DFT results

Co (#229) was studied in DFT (PBE), where its average volume per atom equals 11.1 Å³/atom. Experiment gives Co (Fm-3m) a volume of 11.13 Å³/atom (diffraction).

Within r2SCAN meta-GGA, Sr2ZrTiO6 (#87) is found to have an average volume per atom of 12.9 Å³/atom.